ZrGe3O8 (#8)
functional: SevenNet-l3i5 (machine-learned potential)
formation enthalpy: -1.93 eV per atom

Ge4NH4Cl, sheet
functional: revPBE
remark: doubtful
ionization energy: 4.50 eV

PbSi6C7 (I-4m2)
functional: PET-OMat-S (machine-learned potential)
remark: without LO-TO splitting
highest-frequency Γ mode without LO–TO splitting: 869 1/cm

hexagonal ZnSe
functional: DFT (PBE)
V/N: 23.6 Å^3/atom
expt.: volume 22.39 Å³/atom (diffraction)

ScAl2Sb3 (#187)
functional: DFT (PBE)
ρ_calc: 5.267 g cm⁻³
average nearest-neighbor distance ⟨d_NN⟩: 2.874 Å
a-axis lattice constant: 4.140 Å
lattice constant c: 9.861 Å
mean Sb-site bond distance (CN = 6): 2.902 Å

TaNbO5 (#6), +3% uniaxial strain parallel to [001]
functional: DFT (LDA)
calculated energy gap: 1.90 eV

SiSn (Pmma)
functional: SCAN
calculated energy gap: 0.00 eV

WP2 (I4/mmm)
functional: DFT (r2SCAN)
electronic DOS in a window of about ±0.2 eV centered on the Fermi energy: 0.529 states/eV per atom
⟨v_F⟩: 7.123 10⁵ m/s

BaH2 (P63/mmc)
functional: DFT (LDA)
calculated smallest valence-to-conduction band gap at the same k-point: 2.464 eV

Sr2ZrSnO6 (P4/mmm)
functional: optB88-vdW
remark: doubtful: it includes the strain energy of another functional's geometry
formation enthalpy: -3.06 eV per atom

MnFeNi6 (#123)
functional: PET-OMat-S (machine-learned potential)
formation enthalpy: -0.11 eV per atom

Mg5Se2Te3 (I-4m2)
functional: DFT (PBEsol)
effective mass of electrons: 0.20 mₑ

Hf4VCN4 (#160)
functional: SevenNet-l3i5 (machine-learned potential)
lowest optical phonon frequency at Γ (imaginary shown as negative): 61.81 1/cm

As (#12)
functional: DFT (LDA)
electronic DOS in a window of about ±0.4 eV centered on the Fermi energy: 0.369 states/eV per atom

cubic perovskite BaMoO3
functional: RPBE
formation enthalpy: -2.42 eV per atom
expt.: formation enthalpy -1228 kJ/mol, or -2.546 eV/atom (cubic perovskite, powder, 298.15 K, oxygen bomb calorimetry)

SnGe3O8 (#71)
functional: GLLB-SC
calculated smallest valence-to-conduction band gap at the same k-point: 3.080 eV